First-principles data

Task: estimate the PW91 result for WTi3O8 (C222) (-3% biaxial strain in the (010) plane).
Answer: net spin moment 0.1 μB per atom

Task: estimate the DFT-PBEsol result for ordered LaAl<sub>0.5</sub>In<sub>0.5</sub>Ge<sub>0.5</sub>Si<sub>0.5</sub> (No. 44) (+0.75% uniaxial strain along [100]).
Answer: d<sub>max</sub> from Al to its first coordination shell 2.442 Å and average transverse strain -0.229 %

Q: What does DFT-PBE give for intermetallic Ti<sub>3</sub>Ag (No. 221)?
A: The lattice parameter a is 4.098 Å, the ρ is 6.070 g cm⁻³, the avg. NN distance r<sub>NN</sub> is 2.897 Å, the min. Ag–1NN distance is 2.897 Å and the d<sub>max</sub> from Ag to its first coordination shell is 2.897 Å.

Q: What does DFT (r2SCAN) give for yttrium scandium indium nitride (Y<sub>3</sub>ScIn<sub>2</sub>N<sub>6</sub>) (No. 47) (+3% biaxial strain in the (001) plane, other dimensions held)?
A: The average in-plane stress (tensile positive) is 11.27 GPa.

Task: estimate the PBE+D3(BJ) result for ordered Mg<sub>0.5</sub>Zn<sub>0.5</sub>Cl<sub>2</sub> (No. 12) (-0.8% biaxial strain in the (100) plane).
Answer: frequency of the lowest Γ-point optical mode (negative values denote imaginary frequencies) 90.77 1/cm

Q: What does Stillinger-Weber (force field) give for ordered Hg<sub>0.5</sub>Zn<sub>0.5</sub>S (No. 156)?
A: The frequency of the lowest Γ-point optical mode (negative values denote imaginary frequencies) is 74.43 1/cm.

In the lab, InSe (C2/m) shows a bulk modulus of 44 GPa (equation-of-state fit).
Q: What does PET-OMAD-S+D3(BJ) (machine-learned potential) give for monoclinic InSe (No. 12)?
A: The bulk modulus K is 49 GPa.

Task: estimate the DFT-PBE result for a freestanding sheet of tin selenide (SnSe) (-1% biaxial strain in its plane) (remark: doubtful: the k-points may have missed a band edge, or a crossing of bands).
Answer: IP 4.0 eV

Q: What does DFT-PBE give for gamma-LiAlO<sub>2</sub> (-1.6% biaxial strain in the (001) plane)?
A: The average electron effective mass is 0.46 m0.

Q: What does GFN1-xTB (tight binding) give for ordered WSe<sub>0.25</sub>S<sub>1.75</sub> (No. 160) (+1% biaxial strain in the (0001) plane)?
A: The strain energy is 2.453 meV per atom and the average in-plane stress (tensile positive) is 2.262 GPa.

Task: estimate the DFT-PBEsol result for ordered Ge<sub>0.5</sub>Si<sub>0.5</sub>O<sub>2</sub> (No. 14) (+1.5% uniaxial strain along [001], other dimensions held).
Answer: avg. NN distance r<sub>NN</sub> 1.795 Å, min. Si–1NN distance 1.760 Å and d<sub>max</sub> from Si to its first coordination shell 1.855 Å

Q: What does HSE06+D3(BJ) give for LuCuNCl (P3m1)?
A: The calculated band gap is 3.1 eV.

Task: estimate the DFT-PBE result for Zn2NBr (Pnma) (-1.2% biaxial strain in the (100) plane).
Answer: lattice parameter a 6.337 Å, b-axis lattice constant 6.097 Å, unit-cell edge length c 7.680 Å, ρ 5.029 g cm⁻³, avg. NN distance r<sub>NN</sub> 2.078 Å and min. N–1NN distance 1.882 Å

Task: estimate the PET-OMat-S (machine-learned potential) result for tungsten phosphide (WP) (No. 187) (-3% biaxial strain in the (0001) plane) (remark: without LO-TO splitting).
Answer: highest optical phonon frequency at Γ 393 1/cm

Task: estimate the DFT-PBEsol result for Sr<sub>5</sub>OSe<sub>4</sub> (No. 139).
Answer: formation energy per atom -2.1 eV/atom

Q: What does PET-OMat-S (machine-learned potential) give for a freestanding sheet of titanium tin selenide (TiSnSe<sub>4</sub>) (remark: without LO-TO splitting)?
A: The highest optical phonon frequency at Γ is 268 1/cm.

Task: estimate the DFT-PBEsol result for L10 CoPt (P4/mmm) (no spin) (remark: doubtful: it includes the strain energy of another functional's geometry).
Answer: energy difference ΔE relative to the calculation started from ferromagnetic (FM) order 326.1 meV per Co atom

Q: What does DFT (r2SCAN) give for Ba2Ni5Ge4 (C2/m) (+1.6% biaxial strain in the (010) plane)?
A: The D(E) averaged from about 0.4 eV below to about 0.4 eV above E<sub>F</sub> is 0.563 states/eV per atom, the strain energy is 4.458 meV per atom and the average in-plane stress (tensile positive) is 2.316 GPa.

Task: estimate the rev-vdW-DF2 result for MoO2Br2 (Cc) (+1.5% shear strain between [001] and [010]).
Answer: calculated band gap 1.1 eV

Q: What does DFT (r2SCAN) give for intermetallic Hf<sub>2</sub>Nb (No. 164)?
A: The D(E) averaged from about 0.2 eV below to about 0.2 eV above E<sub>F</sub> is 0.841 states/eV per atom.

Q: What does DFT (LDA) give for titanium chromium aluminum carbide (TiCrAlC) (No. 187) (P3m1 order with 0% unlike pairs)?
A: The calculated band gap is 0.0 eV.

Experimentally, unstrained TiO2 (phase not stated) has a refractive index of 2.9 (at 488 nm, 298 K). Experimentally, unstrained TiO2 (rutile, P42/mnm) has an electronic permittivity of 7 (single crystal, direction not clearly stated).
Task: estimate the DFT-PBEsol result for TiO2 (Pnma) (+1.5% shear strain between [100] and [010]).
Answer: frequency of the lowest Γ-point optical mode (negative values denote imaginary frequencies) 30.13 1/cm, direction-averaged optical dielectric constant 4.351 and isotropically averaged refractive index n(λ → ∞) 2.086

Q: What does DFT (r2SCAN) give for hafnium tantalum germanide (HfTa<sub>2</sub>Ge<sub>6</sub>) (No. 21) (-2% biaxial strain in the (100) plane)?
A: The lattice parameter a is 5.058 Å, the b-axis lattice constant is 8.468 Å, the unit-cell edge length c is 6.695 Å, the ρ is 11.30 g cm⁻³, the avg. NN distance r<sub>NN</sub> is 2.633 Å and the min. Hf–1NN distance is 2.688 Å.

Q: What does DFT-PBEsol give for α-NaS (+2.4% biaxial strain in the (0001) plane)?
A: The harmonic mean of the directional hole effective masses is 1.070 m0.